[DFT-PBEsol] Pu3Sn in P4mm, +1% biaxial strain in the (100) plane (remark: doubtful: the result may have an error that comes from the set-up or the analysis): highest spin moment of any atom = 5.041 Bohr magnetons
[optPBE-vdW] triclinic NbMn₂MgO₆ in P1, triclinic: highest spin moment of any atom = 4.231 Bohr magnetons
[hybrid DFT (HSE06)] orthorhombic CoSr₂O₃H in Immm, orthorhombic: highest spin moment of any atom = 0.473 Bohr magnetons
[LDA+U] tetragonal strontium nickel tungstate: highest spin moment of any atom = 1.781 Bohr magnetons [measured: ordered moment 1.9 μB (for Ni, give or take 0.2, at 1.5 K, by neutron diffraction, on a powder)]
[sX-LDA] NpF4 in I41/amd: highest spin moment of any atom = 3.082 Bohr magnetons
[PBE0] O3-lithium chromium oxide, FM ordering: highest spin moment of any atom = 2.891 Bohr magnetons [measured: LiCrO2 (R-3m): ordered moment 2.68 μB (for Cr, neutron diffraction)]
[DFT (r2SCAN)] rhombohedral SnIn₂MnO₆ in R3, rhombohedral, under biaxial strain of +3% in the (101̄0) plane: highest spin moment of any atom = 4.537 Bohr magnetons, total energy per atom referenced to zero strain = 15.75 meV per atom, mean in-plane stress (negative in compression) = 6.821 GPa
[DFT (LDA)] monoclinic MnAt₂ in C2/m, monoclinic: highest spin moment of any atom = 4.717 Bohr magnetons